Task: estimate the SCAN result for rock salt potassium bromide (Fm3̄m).
Answer: elastic tensor component C33 41.3 GPa, elastic tensor component C44 5.3 GPa and elastic tensor component C66 5.3 GPa
Experiment gives it a C44 of 5.1 GPa (rock-salt, single crystal, 293 K).

Q: What does revTPSS give for cubic Bi₁₂GeO₂₀ (I23)?
A: The bulk modulus is 59 GPa.
In the lab, it shows a bulk modulus of 63.3 GPa.

Task: estimate the B3LYP result for monoclinic Ba₂ClCsS₄Sn (P2₁/c).
Answer: formation energy -1.77 eV per atom

Task: estimate the r2SCAN+rVV10 result for α-molybdenum(VI) oxide (Pnma).
Answer: unit-cell edge length a 13.766 Å, cell length b 3.677 Å and c-axis lattice parameter 3.907 Å
As measured, MoO3 (Pnma) has a = 3.958, b = 13.864, c = 3.698 Å (orthorhombic layered alpha, powder XRD, on the paper's own axes).

Q: What does r2SCAN+D3, with HSE06's ε∞ give for tetragonal Sr₂CuO₂Cl₂ (strontium copper oxychloride) (I4/mmm)?
A: The static k value is 9.3.
In the lab, it shows a static permittivity of 8.3 (quoted experimental value).

Q: What does LAK give for orthorhombic V₂C (divanadium carbide) (Pbcn)?
A: The formation energy is -0.47 eV per atom.
In the lab, V2C (phase not stated) shows a formation enthalpy of -0.512 eV/atom (298 K).

Task: estimate the rev-vdW-DF2 result for omeiite (As₂Os) (Pnnm).
Answer: formation energy -0.19 eV per atom

Task: estimate the DFT-PBE result for NaAsS2 (P21/c).
Answer: formation energy -0.61 eV per atom

Q: What does r2SCAN+D3 give for hexagonal perovskite Ba₅O₁₅Ta₄?
A: The formation energy is -3.35 eV per atom.

Task: estimate the B3LYP result for smithsonite (zinc carbonate) (R3̄c).
Answer: volume per atom 9.7 A^3/atom
Measurements on it find a volume of 9.39 Å³/atom (diffraction).

Task: estimate the r2SCAN+rVV10 result for cubic Mg₂Pb (magnesium plumbide) (Fm3̄m).
Answer: elastic tensor component C33 81.4 GPa, elastic tensor component C44 37.1 GPa and elastic tensor component C66 37.1 GPa
In the lab, it shows a C44 of 30.9 GPa.

Task: estimate the rVV10 result for tetragonal AuHf (P4/nmm).
Answer: volume per atom 20.0 A^3/atom

Q: What does BLYP give for fluorite cadmium fluoride (Fm3̄m)?
A: The bulk modulus is 89 GPa.
Experimentally, CdF2 (Fm-3m) has a bulk modulus of 105.4 GPa (adiabatic).

Q: What does DFT-PBE give for orthorhombic NdFeO₃ (neodymium orthoferrite) (Pnma)?
A: The formation energy is -2.34 eV per atom.
Experiment gives NdFeO3 (Pnma) a formation enthalpy of -1362 kJ/mol (298.15 K).

Q: What does BLYP give for AlAs (aluminum arsenide)?
A: The formation energy is -0.69 eV per atom.
When it is measured, the formation enthalpy is -27.8 kcal/mol (298 K).

Q: What does MS2 give for chalcopyrite cadmium tin phosphide (I4̄2d)?
A: The unit-cell edge length a is 5.939 Å and the c-axis lattice parameter is 11.650 Å.
Experimentally, CdSnP2 (I-42d) has a = 5.9, c = 11.513 Å (X-ray diffraction).

Task: estimate the vdW-DF3-opt2 result for SrHI3O9 (P21/c).
Answer: unit-cell edge length a 7.018 Å, cell length b 15.871 Å, c-axis lattice parameter 7.298 Å and interaxial angle β 93.44 degrees

Q: What does r2SCANh, Reuss's bound, as under hydrostatic pressure give for buetschliite (C₂CaK₂O₆)?
A: The bulk modulus is 48 GPa.
Experiment gives it a bulk modulus of 46.9 GPa (single crystal, 295 K, single-crystal and powder synchrotron XRD in a diamond anvil cell).

Task: estimate the mBJ result for Ba2BiInS5 (Cmc21) (on the r2SCAN+rVV10 structure).
Answer: computed direct band gap 2.62 eV

Q: What does SCAN give for monoclinic Li₂MoO₆Te (P2₁/c)?
A: The unit-cell edge length a is 5.366 Å, the cell length b is 13.009 Å, the c-axis lattice parameter is 8.418 Å and the interaxial angle β is 124.56 degrees.

Task: estimate the DFT-PBE result for tetragonal ordered In₀.₅Al₀.₅P (I4̄2d).
Answer: unit-cell edge length a 5.730 Å and c-axis lattice parameter 11.406 Å

Q: What does optB86b-vdW give for orthorhombic gadolinium manganite?
A: The total magnetic moment per atom is 0.60 Bohr magnetons per atom.

Q: What does G0W0 from r2SCAN give for KAg2SbS3 (P-1) (on the r2SCAN structure)?
A: The computed band gap is 2.84 eV.

Q: What does r2SCAN+D4 give for Fe2P (P-62m)?
A: The site-resolved spin magnetic moment of Fe is 2.44 Bohr magnetons.
Measurements on it find an ordered moment of 1.7 μB (single crystal, for Fe, 77 K, polarized neutron diffraction at liquid-nitrogen temperature).